DFT results

r2SCAN+U predicts that orthorhombic sodium cuprate(III) in Cmcm, #63 has a V/N of 13 A^3/atom. When NaCuO2 (C2/m) is measured, the volume is 11.44 Å³/atom (diffraction).

perturbation theory (r2SCAN) gives Li2BaSiSe4 in I-42m (temperature: 300, bands: hse06, carriers: holes, doping: 19) a clamped-ion permittivity ε_∞ used for AMSET transport calculations of 4.9.

r2SCAN+D4 predicts that tetragonal PaGeTe in P4/nmm, #129 has a maximum atomic magnetic moment μ_max of 0.62 μ_B, a saturation magnetic polarisation J_s of 0.00 T, a Fermi-level spin polarization magnitude of 0.00 % and a min(E_non-FM) − E_FM of -16 meV per magnetic atom.

r²SCAN gives orthorhombic Au2BaSiSe4 in I222, #23 a B_0 of 30 GPa.

phonons at Γ and the response to a field (r2SCAN+rVV10) predicts that Au3NbTe4 in P-43m (temperature: 900, carriers: electrons, doping: 19) has a DC dielectric constant specified in the AMSET settings of 11.1 and an effective polar optical phonon energy of 11 meV.

r²SCAN predicts that the cubic PaTlO3(1 0 0) surface in Pm-3m, #221 has a surface energy γ of 0.8 J m⁻².

r²SCAN predicts that tetragonal FeThC in P4_2/mmc, #131 has a mass per unit volume of 9.56 g/cm³, an atomisation energy per atom of 6.34 eV/atom and a density of states at the Fermi level of 0.413 per eV per atom.

phonons alone in r2SCAN, at 300 K predicts that rhombohedral Ga4BeNiNa2As3 in R3m, #160 (spin-orbit: if heavy) has a resistivity due to phonon scattering at 300 K, calculated with the r2SCAN functional and any correction for spin-orbit interaction of 28.23 uOhm cm and an electron MFP at 300 K (r²SCAN, incl. SOC correction if any) of 20.1 nm.

Boltzmann equation in r2SCAN+rVV10 predicts that 2H-tungsten sulfoselenide (temperature: 300) has a mean phonon thermal conductivity κ_ph at 300 K calculated using r2SCAN with van der Waals corrections of 59.6 W/mK, a worst-direction phonon thermal conductivity k_ph at 300 K (Boltzmann transport, r2SCAN) of 3.24 W/mK, a ratio of κ_L in the most conductive direction to that in the least conductive at 300 K (Boltzmann transport, r²SCAN) of 27.09, a mean fractional phonon linewidth at T = 300 K from r²SCAN Boltzmann transport calculations of 0.17 % and a coherence fraction κ_C/(κ_P + κ_C) at 300 K from r2SCAN BTE calculations of 0.02 %.

r²SCAN predicts that orthorhombic InAuSiTe4 in P222, #16 has a calculated electronic band gap of 0.5 eV.

HSE predicts that BiSb3O6 in P213 has a calculated E_g^dir of 4.19 eV, a calculated SOC-corrected band gap of 3.93 eV, a mass per unit volume of 5.03 g/cm³ and a decomposition energy (negative if stable) of 115 meV per atom.

r²SCAN gives tetragonal HgLi2SiO4 in I-42m, #121 a rigidity modulus of 43 GPa and a modulus of elasticity in tension of 112 GPa.